First-principles data

We ran GGA-PBEsol on monoclinic Nb6C5 and found that its shear modulus μ is 174 GPa and its Young's modulus E is 427 GPa.
When ZnAlPS (R3m) is calculated with r²SCANh, the calculated lowest direct bandgap is 3.19 eV, the ρ_calc is 3.22 g/cc and the formation energy with respect to competing phases is -7 meV/atom.
We ran r²SCAN on the (20-21) surface of HfSbH (P-6m2) and found that its specific surface energy is 1.20 J/m².
We ran r²SCAN+rVV10 on K3NdAs2S8 (C2/c) and found that its mean atomic volume is 27.2 A^3/atom. In experiments on it, the volume is 27.57 Å³/atom (180 K, diffraction).
When scheelite-type calcium molybdate is calculated with r²SCAN, the calculated E_g is 3.79 eV. When CaMoO4 (I41/a) is measured, the band gap is 3.79 eV (tetragonal scheelite, powder, UV-vis diffuse reflectance).
We ran r²SCAN on Sc2CuSe (Cmcm) (remark: another defect is cheaper) and found that its lowest energy change on exchanging the positions of two dissimilar atoms is 2.80 eV.
When GeBr2F2 (C2/c) is calculated with r²SCAN+rVV10, the shear modulus μ is 5 GPa and the Young's modulus E is 13 GPa.
When orthorhombic germanium monosulfide (Pnma) is calculated with DD-RSH-CAM, the calculated DD-RSH-CAM band gap is 1.65 eV. In the lab, it shows a band gap of 1.8 eV (300 K).